At the HSE06 level, Sr<sub>2</sub>Bi<sub>2</sub>S<sub>5</sub> [P-3m1, trigonal] shows a theoretical energy band gap of 1.8 eV.
According to r²SCAN, CaZrO<sub>3</sub> (calcium zirconate) [R-3, rhombohedral] has a theoretical energy band gap of 5.4 eV.
At the HSE06 level, Ba<sub>3</sub>MoN<sub>4</sub> [Pbca, orthorhombic] shows a theoretical energy band gap of 2.8 eV.
According to HSE06, Sr7CaMn4Ge8O4S24 [Cm] has a theoretical energy band gap of 3.5 eV.
At the r2SCAN+rVV10 level, SrRhBi2 [P4/nmm] shows a theoretical energy band gap of 0.0 eV.
At the r²SCAN level, Li<sub>3</sub>Ni<sub>4</sub>Sn<sub>2</sub> [P-3m1, trigonal] shows a theoretical energy band gap of 0.0 eV.
At the r²SCAN level, Ti3NiC [Cmcm] shows a theoretical energy band gap of 0.0 eV.
At the HSE06 with spin-orbit coupling level, CeTi2O6 [C2/c] shows a theoretical energy band gap of 3.1 eV. Measurements on CeTi2O6 (C2/m) find a band gap of 2.7 eV.
According to HSE06, MgCdSn2As4 [I-4] has a theoretical energy band gap of 0.8 eV.
According to G0W0 with spin-orbit coupling, Hg2CdSeS2 [Cm] has a theoretical energy band gap of 0.5 eV.
According to DD-r2SCANH with spin-orbit coupling, NaGaTe2 [I-42d] has a theoretical energy band gap of 2.6 eV.
According to DD-r2SCANH with spin-orbit coupling, Rb<sub>2</sub>ZnGeTe<sub>4</sub> [I-42m, tetragonal] has a theoretical energy band gap of 1.2 eV.
At the HSE06 level, ScAsO<sub>3</sub> [R3m, rhombohedral] shows a theoretical energy band gap of 5.7 eV.
At the HSE06 level, BiAlSe3 [Ama2] shows a theoretical energy band gap of 2.2 eV.
At the HSE06 level, Be<sub>2</sub>Si<sub>2</sub>AsP<sub>3</sub> [C2, monoclinic] shows a theoretical energy band gap of 1.7 eV.
According to HSE06, NaSnP [P63mc] has a theoretical energy band gap of 1.1 eV. When it is measured, the band gap is 0.95 eV (powder, diffuse reflectance).
According to HSE06, CaScO(BO<sub>3</sub>) [Pnma, orthorhombic] has a theoretical energy band gap of 6.2 eV.
At the HSEsol level, NaCl-type calcium telluride shows a theoretical energy band gap of 2.2 eV. In the lab, it shows an optical gap of 4.1 eV.
At the GW (G0W0 from r2SCAN) level, ZnBeSi<sub>2</sub>N<sub>4</sub> [Pc, monoclinic] (start: r²SCAN) shows a theoretical energy band gap of 6.5 eV.
At the r²SCAN level, GdTaRu2 [Fm-3m] shows a theoretical energy band gap of 0.0 eV.
At the GW (G0W0 from r2SCAN) level, ordered Ga<sub>0.25</sub>Al<sub>0.75</sub>N [Pm, monoclinic] (start: r²SCAN) shows a theoretical energy band gap of 5.6 eV. In the lab, Ga0.25Al0.75N (alloy, P63mc) shows a band gap of 5.2 eV (film, doped, 295 K, photoluminescence).
At the HSE06 level, Ba<sub>16</sub>Al<sub>31</sub>AsO<sub>64</sub> [P1, triclinic] shows a theoretical energy band gap of 4.2 eV.
According to HSE06, BaZr(BO3)2 [R-3c] has a theoretical energy band gap of 6.0 eV.
At the r²SCAN level, Ti<sub>6</sub>C<sub>2</sub>N [C2/m, monoclinic] shows a theoretical energy band gap of 0.0 eV.